Crystal & Space group & Case & Theory & Remark & Result & expt. \\
\hline
hexagonal Ta$_3$Co$_3$Ge$_2$Si & P$\bar{6}$ & - & DFT (PBE) & - & total DOS at the Fermi energy 0.716 states/eV per atom & - \\
tetragonal ordered Ba$_{0.5}$Ca$_{0.5}$HfO$_3$ & P4/mmm & - & DFT (PBE) & doubtful & E$_{form}$ -3.3 eV atom⁻¹ & - \\
orthorhombic HfGeO$_4$ & Cmmm & - & DFT (PBE) & - & bulk elastic modulus 207 GPa & HfGeO4 (I41/a): bulk modulus = 242 GPa \\
high quartz (SiO$_2$) & - & - & DFT (r2SCAN) & - & lattice constant a 5.062 Å; lattice constant c 5.544 Å; density 2.433 g/cm³; mean nearest-neighbour distance 1.609 Å; d$_{min}$(O–first shell) 1.609 Å; longest O bond length in the first coordination shell 1.609 Å & a = 4.999, c = 5.457 Å (high quartz, high-temperature form), density = 2.533 g/cm³ (β-quartz) \\
rhombohedral KFeAs$_3$O$_9$ & R3 & - & DFT (r2SCAN) & - & total magnetic moment per atom 0.3 μB per atom & - \\
NaCuS & P4/nmm & +2% biaxial strain in the (001) plane & PET-MAD-S 1.6 (machine-learned potential) & - & strain energy E$_s$ 3.997 meV per atom; mean in-plane normal stress in the tension-positive convention 1.834 GPa & - \\
Pt2S2SeTe & P3m1 & - & r2SCAN+rVV10 & - & V/N 21 Å3/atom & - \\
Zr$_2$CS MAX phase & - & - & DFT (r2SCAN) & - & V/N 16 Å3/atom & volume = 15.12 Å³/atom (diffraction) \\
GaTe & - & two-dimensional structure & PW91 & - & conduction-band effective mass 0.28 m_e & - \\
MoSSe & P63mc & +2.4% biaxial strain in the (0001) plane, other dimensions held & MACE-MPA-0+D3(BJ) (machine-learned potential) & - & lowest q = 0 optical phonon frequency ν$_{opt}$ (minus sign if imaginary) 15.69 cm⁻¹ & - \\
rhombohedral Ti$_4$CN$_3$ & R$\bar{3}$m & (0001) biaxial strain, ε = +1.5% & CHGNet 0.3.0 (machine-learned potential) & - & V/N 10 Å3/atom & - \\
monoclinic Ga$_6$P$_4$SbAs & Pm & (001) biaxial strain, ε = -2.4% & MACE-MPA-0 (machine-learned potential) & - & V/N 22 Å3/atom & - \\